DFT results

compound	space group	case	experiment	theory	remark	result
C10H7Sb3	P-1	at 1.5 GPa	-	rVV10	-	volumetric change -9.898 %
C12H32N2Se9	C2, no. 5	-	-	optB88-vdW	doubtful	m_e* 3.78 m_0
GdF3	P63/mmc, no. 194	-	-	mBEEF	-	largest local magnetic moment (spin contribution) 6.824 μ_B
K4CdAs2	R-3m, no. 166	-	-	DFT (PBEsol)	-	m_e* 0.23 m_0
Ti5Nb4Ir	P4/mmm, no. 123	-	-	DFT-LDA	-	D(E) averaged from about 0.2 eV below to about 0.2 eV above E_F 1.488 states/eV per atom
Li2HgSiSe3Te	P1, no. 1	P1 ordering, 50% unlike pairs	-	MACE-MPA-0 (machine-learned potential)	-	transverse elastic wave velocity in the polycrystal 1.593 km/s; elastic-constant Debye temperature T_D 177.5 K
InAlPAs	P3m1, no. 156	-	-	r2SCAN meta-GGA	-	polycrystalline shear modulus in the Voigt-Reuss-Hill approximation 37.85 GPa; Young's modulus (Voigt–Reuss–Hill average) 96.57 GPa; stiffness matrix element C11 124.9 GPa; stiffness matrix element C12 48.95 GPa; stiffness matrix element C13 36.37 GPa
PtAg	R-3m, no. 166	biaxially strained by -0.5% in the (0001) plane	-	DFT (PBEsol)	-	D(E) averaged from about 0.2 eV below to about 0.2 eV above E_F 0.694 states/eV per atom; mean magnitude of the group velocity on the Fermi surface 5.183 10⁵ m/s; strain-induced change in total energy 0.873 meV atom⁻¹; direction-averaged in-plane stress σ_ip (positive for tension) -1.820 GPa
Zr7Mo	P4/mmm	-	-	AM05	-	D(E) averaged from about 0.2 eV below to about 0.2 eV above E_F 1.536 states/eV per atom
CaAuBi	P63mc, no. 186	biaxially strained by +1.5% in the (0001) plane	-	DFT (PBEsol)	-	D(E) averaged from about 0.2 eV below to about 0.2 eV above E_F 0.154 states/eV per atom; strain-induced change in total energy 4.941 meV atom⁻¹; direction-averaged in-plane stress σ_ip (positive for tension) 2.053 GPa
Ti3AlC2	P63/mmc	-2% biaxial strain in the (11-20) plane	-	TM	-	V/N 12 A^3/atom
Nb8Ru	I4/mmm, no. 139	[100] axis strained uniaxially by +1%	-	vdW-DF-C09	-	D(E) averaged from about 0.2 eV below to about 0.2 eV above E_F 0.960 states/eV per atom
Ti3SiB	Cmcm	on the lattice of Ti3SiC	-	optB88-vdW	-	D(E) averaged from about 0.2 eV below to about 0.2 eV above E_F 0.713 states/eV per atom
C16H16N2S4	P-1, no. 2	-	-	r2SCAN meta-GGA	-	calculated min. direct gap 2.080 eV
Na2AlH5	P4/mmm	+2.4% biaxial strain in the (110) plane	-	DFT (PBEsol)	-	hole effective mass (harmonic mean over directions) 0.909 m_0; median optical excitation energy 6.575 eV; strain-induced change in total energy 2.011 meV atom⁻¹; direction-averaged in-plane stress σ_ip (positive for tension) 1.177 GPa
cubic perovskite LaMnO3	-	-	LaMnO3 (Pnma): volume = 12.14 Å³/atom (diffraction)	LAK	-	V/N 12 A^3/atom
Zr3Ni4Ge4	Immm, no. 71	+1.5% shear deformation between [100] and [010]	-	AM05	-	D(E) averaged from about 0.4 eV below to about 0.4 eV above E_F 0.445 states/eV per atom
Pt6PbAl	P4/mmm	-	-	HSE06 hybrid DFT	doubtful: it includes the strain energy of another functional's geometry	formation enthalpy -0.6 eV atom⁻¹
CrRh2Te4	C2/m, no. 12	biaxially strained by -1% in the (100) plane	-	DFT (PBEsol)	-	V/N 21 A^3/atom
HfZr2TiN4	Pmmm, no. 47	-	-	r2SCAN meta-GGA	-	cell length a 3.187 Å; b-axis lattice constant 4.495 Å; lattice parameter c 6.365 Å; ρ 8.467 g cm⁻³; average distance from each atom to its closest neighbor 2.236 Å
ZrNi2Ge	P63/mmc	-	-	SCAN	doubtful: it includes the strain energy of another functional's geometry	formation enthalpy -0.7 eV atom⁻¹
CoNiP	P4/nmm	-3% biaxial strain in the (100) plane	-	WC	-	calculated energy band gap 0.0 eV
GaAlBAs2P	P1, no. 1	P1 ordering, 50% unlike pairs	-	PET-OMat-S+D3(BJ) (machine-learned potential)	-	V/N 19 A^3/atom
TaW4Mo4	I4/mmm	-	-	DFT (PBEsol)	-	V/N 16 A^3/atom
MnIn2SnO6	R3, no. 146	biaxially strained by +1.5% in the (10-10) plane	-	r2SCAN meta-GGA	-	largest local magnetic moment (spin contribution) 4.533 μ_B; strain-induced change in total energy 3.963 meV atom⁻¹; direction-averaged in-plane stress σ_ip (positive for tension) 3.526 GPa
C6H14Se5	C2, no. 5	under 3 GPa	-	r2SCAN meta-GGA	doubtful	hole effective mass (harmonic mean over directions) 1.359 m_0
BaCuO2	Cmmm, no. 65	-	-	r2SCAN meta-GGA	without LO-TO splitting	highest phonon wavenumber at q = 0 (without LO–TO splitting) 528 cm⁻¹
BiAs2Te3	P-3m1, no. 164	+1.2% shear deformation between [1-100] and [0001]	-	TASK	-	calculated energy band gap 0.0 eV
UFe4C4	I4/m, no. 87	-	-	SevenNet-l3i5 (machine-learned potential)	without LO-TO splitting	highest phonon wavenumber at q = 0 (without LO–TO splitting) 624 cm⁻¹
BaAg2C2O6	P-3, no. 147	fixed PbAg2C2O6 cell	-	HSE06 hybrid DFT	-	calculated energy band gap 4.2 eV
ilmenite-type MnGeO3	R-3	-1% biaxial strain in the (0001) plane	-	DFT (PBEsol)	-	magnetization M 0.0 μ_B/atom
SnBr2	P-3m1, no. 164	-	SnBr2 (Pnma): formation enthalpy = -63.6 kcal/mol (single crystal, 298 K)	rev-vdW-DF2	-	formation enthalpy -1.0 eV atom⁻¹